| formula | symmetry | case | experiment | theory | remark | result |
|---|---|---|---|---|---|---|
| rock-salt SnTe | - | +1% axial strain in the [111] direction | unstrained SnTe (rock salt, Fm-3m): band gap 0.18 eV | HSE | - | computed E_gap 0.22 eV |
| W-Mo-Pd compound WMoPd4 | P4/mmm | shear strain of +3% between the [001] and [110] directions | - | r²SCAN | - | spectral reflectance at 589 nm 62.74 %; optical constant n at 589 nm 2.384; optical constant k at λ = 589 nm 3.760; optical constant n at 193 nm 1.073; optical constant k at λ = 193 nm 2.419 |
| TiNi4S4 | I-42m | - | - | WC | - | electronic density of states near the Fermi level (within about 0.2 eV) 0.821 states/eV per atom |
| Mg4SSe2Te | C222 | -1.6% uniaxial strain along [001] | - | r²SCAN | - | V/N 26.8 Å3/atom |
| MoSn2S5Se | P3m1 | - | - | PBEsol+DMFT | - | maximum PM-phase persistent d-shell moment 0.373 Bohr magnetons; largest instantaneous d-shell magnetic moment 1.917 Bohr magnetons; m*/m_band 1.336 |
| NbAu4 | I4/mmm | - | - | rMS-RPBEl | doubtful: it includes the strain energy of another functional's geometry | formation energy from the elements -0.13 eV atom⁻¹ |
| Rb2CaSe2O8 | R-3m | using the Rb2PbSe2O8 cell parameters | - | evGW0@r2SCAN | - | computed E_gap 7.61 eV |
| SbVO4 | I41/a | - | - | HSE | - | absorption edge at α = 10 μm⁻¹ 2.187 eV; spectral reflectance at 589 nm 34.45 %; optical constant n at 589 nm 3.837; optical constant k at λ = 589 nm 0.130; optical constant n at 193 nm 2.644; optical constant k at λ = 193 nm 1.370 |
| Y4IrNi3 | I4/mmm | - | - | HSE | - | computed E_gap 0.00 eV |
| Y2GeCl2 | R-3m | - | - | vdW-DF3-opt2 | - | formation energy from the elements -1.82 eV atom⁻¹ |
| WCo4Al | F-43m | - | - | GGA-PBEsol | - | V/N 11.5 Å3/atom |
| Al8As3Sb5 | R3m | R3m atomic arrangement with 12% mixed pairs | - | HSE | - | ρ 4.055 g cm⁻³; nearest-neighbor distance averaged over all atoms 2.560 Å; lattice parameter a 4.234 Å; c-axis lattice parameter 83.04 Å |
| C7H5NO5 | P-1 | biaxially strained by +1.5% in the (001) plane | unstrained C7H5NO5 (P-1): volume 10.21 Å³/atom (298 K, diffraction) | r2SCAN+D3(BJ)-ATM | - | V/N 9.8 Å3/atom |
| TiNbCo2Cu | Pmc21 | - | - | r²SCAN | - | V/N 13.4 Å3/atom |
| Hf8NiPd | P4/mmm | - | - | r²SCAN | - | electronic density of states near the Fermi level (within about 0.2 eV) 0.894 states/eV per atom |
| Mg-La-Au-Ag compound Mg4La2AuAg | Amm2 | Amm2 atomic arrangement with 44% mixed pairs | - | WC | doubtful: it includes the strain energy of another functional's geometry | relative energy taking the Amm2 atomic ordering with 67% unlike-species pairs as zero -1.054 meV atom⁻¹ |